Computed values

HSE06 hybrid DFT predicts that AlAsSSe₃ [P1, triclinic] (+0.8% axial strain in the [010] direction) has a longest As bond length in the first coordination shell of 2.332 Å and a strain averaged over the two transverse directions of -0.151 %. MS2 predicts that Al₃InNP₃ [Pmm2, orthorhombic] has an atomic volume of 18.3 Å³ per atom. DFT-LDA predicts that PuNi3-type Ni₃Y has a calculated energy band gap of 0.00 eV. PET-MAD-S 1.6 (machine-learned potential) gives Cu₄Mg₃PdZn [Fmm2, orthorhombic] a lowest zone-center optical phonon frequency (negative if imaginary) of 90.42 cm^-1. DFT (PBEsol) predicts that CdHgMgSe₃ [C222₁, orthorhombic] has a K0 of 50 GPa. r2SCAN meta-GGA gives Ba₆O₈Sn [Fm3̄m, cubic] ((001) plane strained biaxially by +1.5%) a half-trace of the in-plane stress tensor (compression negative) of 2.039 GPa. r2SCAN meta-GGA gives FePd6Sb [P4/mmm] (-1.5% biaxial strain in the (001) plane) a magnetic moment of 0.59 μ_B/atom. DFT-LDA gives MnCu2Ga [P4/mmm] (remark: not the ground state; doubtful: it relaxed to a cell whose proportions differ from the given one's by over 8%) a DOS within ~0.2 eV of EF of 0.579 states/eV per atom, a ⟨vF⟩ of 3.127 10⁵ m/s, a spin polarization near EF of -53.89 %, a largest single-site spin moment (m_max) of 2.158 μB and a total energy with respect to the Fm3̄m structure of -43.37 meV atom⁻¹. vdW-DF3-opt1 predicts that BiGaHf₂Pd₂ [P4̄m2, tetragonal] (remark: doubtful: the gap is so narrow that the bands may be inverted) has an electron band mass of 0.33 m₀. r2SCAN meta-GGA predicts that beta1-Cu3Al [Fm-3m] (+1% uniaxial strain along [111]) has a lattice parameter a of 5.796 Å, a theoretical density of 7.423 g/cm³, a mean nearest-neighbour distance of 2.503 Å, a distance from copper to the closest atom in its first coordination shell of 2.503 Å, a longest Cu bond length in the first coordination shell of 2.530 Å and a strain averaged over the two transverse directions of -0.197 %. In the lab, unstrained Cu3Al (DO_3, Fm-3m) shows a = 5.84 Å. PET-MAD-S 1.6+D3(BJ) (machine-learned potential) gives C₂₀H₈S₂ [P2₁/c, monoclinic] (P = 2 GPa) (remark: doubtful: it relaxed to a cell whose proportions differ from the given one's by over 8%) an atomic volume of 9.5 Å³ per atom. Experiment gives C20H8S2 (P21/c) at ambient pressure a volume of 10.75 Å³/atom (173 K, diffraction). HSE06 hybrid DFT predicts that Sr3Y2MoO9 [P-3m1] has a calculated energy band gap of 3.18 eV. HSE06 hybrid DFT gives CoPd₂Sb₈ [P1̄, triclinic] (remark: doubtful: it includes the strain energy of another functional's geometry) a formation energy of -0.14 eV per atom. r2SCAN meta-GGA gives C₄SiTi₂W [P3m1, trigonal] a theoretical density of 5.975 g/cm³, a mean nearest-neighbour distance of 1.970 Å, a lattice parameter a of 3.228 Å, a c lattice constant of 21.91 Å and a ⟨d⟩ from the W site to its 4 NNs of 2.033 Å. HSE06 hybrid DFT gives CTi₂ [P3̄m1, trigonal] (constrained to the CV₂ lattice) a K0 of 309 GPa. MACE-MPA-0 (machine-learned potential) predicts that dimolybdenum nitride [P3̄1m, trigonal] has a shear modulus (VRH average) of 82.90 GPa, a Hill Young's modulus EH of 227.1 GPa, an elastic stiffness coefficient c11 of 384.3 GPa, an elastic stiffness coefficient c12 of 229.1 GPa, an elastic stiffness coefficient c13 of 247.2 GPa and an elastic stiffness coefficient c33 of 401.8 GPa. In experiments on Mo2N (fcc, Fm-3m), the Young's modulus is 401 GPa (film, nanoindentation). DFT (PBEsol) predicts that CCsFO₃Sr [P6̄m2, hexagonal] ((112̄0) plane strained biaxially by -2%) has a calculated smallest direct gap of 4.467 eV. HSE06 hybrid DFT predicts that germanium diselenide [I4̄2d, tetragonal] ((001) plane strained biaxially by +0.8%) has an electron band mass of 0.68 m₀. DFT-LDA gives Cd₃MgS₂Se₂ [Cmmm, orthorhombic] (+0.5% axial strain in the [010] direction) an atomic volume of 20.1 Å³ per atom. r²SCAN+D3(BJ) predicts that C₄H₅BrN₂O [P1̄, triclinic] (P = 2 GPa) has a lowest zone-center optical phonon frequency (negative if imaginary) of 44.23 cm^-1. r2SCAN meta-GGA gives S₂Sc₄Te [Cmcm, orthorhombic] an atomic volume of 20.5 Å³ per atom. rev-vdW-DF2 gives ZrTiSe2Te2 [P3m1] (at 1.5 GPa) an atomic volume of 24.8 Å³ per atom. DFT (PBEsol) predicts that Ba₄O₈RuTi [Cmmm, orthorhombic] ([010] axis strained by -1.5%, remaining dimensions unchanged) has a magnetic moment of 0.14 μ_B/atom. r2SCAN meta-GGA gives Al₃La₂Pd₄Si [P4̄m2, tetragonal] (+2.4% biaxial (100) strain at constant perpendicular cell length) a strain energy Es of 15.82 meV atom⁻¹ and a half-trace of the in-plane stress tensor (compression negative) of 5.216 GPa. MACE-MPA-0 (machine-learned potential) gives CaI₆KNaSr [R3, rhombohedral] an atomic volume of 45.2 Å³ per atom. r2SCAN meta-GGA gives Ge₃Hg₄Sr [P4/mmm, tetragonal] a K0 of 52 GPa. DFT (PBEsol) gives AuCo₂Cu₂In [P3m1, trigonal] (P = 4 GPa) a volume change of -2.303 %. DD-r²SCANH gives C₆H₄Br₂O₂S [Pc, monoclinic] ((001) plane strained biaxially by -1%) a calculated energy band gap of 5.52 eV. HSE06 hybrid DFT gives MgRu2CoC [P4/mmm] a formation energy of 0.08 eV per atom. HSE06 hybrid DFT predicts that ReO3-type tungsten trioxide (P = 20 GPa) has a lattice parameter a of 3.709 Å, a theoretical density of 7.546 g/cm³, a mean nearest-neighbour distance of 1.854 Å, a distance from tungsten to the closest atom in its first coordination shell of 1.854 Å, a longest W bond length in the first coordination shell of 1.854 Å and a volume change of -6.275 %. Experimentally, WO3 (P21/c) at ambient pressure has a density of 7.16 g/cm³ (specific gravity). Experimentally, WO3 (Pm-3m) at ambient pressure has a = 3.772 Å (powder). DFT (PBEsol) predicts that Au₃CuIn₃Ni₃ [P3m1, trigonal] has a lattice parameter a of 4.261 Å, a c lattice constant of 10.51 Å, a theoretical density of 11.81 g/cm³ and a mean nearest-neighbour distance of 2.568 Å. r2SCAN meta-GGA predicts that AgAl₆NiRh₄ [C2/m, monoclinic] has a ⟨d⟩ from the Ag site to its 14 NNs of 2.785 Å.